When Rb$_2$MgHfS$_4$ in C2 is calculated with HSEsol, the formation energy is -1.53 eV/atom.
We ran r2SCAN on Cm$_2$Zr$_3$O$_9$ in P1 and found that its volume is 13.0 Å³/atom.
We ran HSE06 on CsPdThCl$_7$ in Pm and found that its calculated least direct gap is 2.93 eV.
We ran HSE06 on Bi$_4$GeTe$_7$ in P$\bar{3}$m1 and found that its calculated least direct gap is 0.75 eV. In the lab, Bi4GeTe7 (P-3m1) shows a band gap of 0.21 eV (powder, temperature dependence of resistivity in the intrinsic region).
We ran r2SCAN on BiB3S6 in R3 and found that its electronic permittivity by r2SCAN is 5.75.
When Mg$_3$SbAs in P3m1 is calculated with r2SCAN+rVV10, the volume is 23.5 Å³/atom.
When WRuB$_2$ in Pmc2$_1$ is calculated with r2SCAN, the bulk modulus is 335 GPa.
When BaSbF in Pnma is calculated with r2SCAN+rVV10, the magnetic moment is 0.00 μB/atom.
When YAlHfO$_5$ in C2/c is calculated with PBE, the calculated band gap is 4.15 eV.
When AcOCl in R-3m is calculated with r2SCAN+rVV10, the shear modulus is 18 GPa and the Young's modulus is 45 GPa.
We ran r2SCAN+rVV10 on Tl$_2$TcI$_6$ in Fm$\bar{3}$m and found that its formation energy is -0.45 eV/atom.
We ran r2SCAN+rVV10 on As3 Ba1 K1 Mg3 in P3m1, No. 156 and found that its density is 3.51 g/cm³, its energy above competing phases is 108 meV/atom and its cohesive energy is 3.16 eV/atom.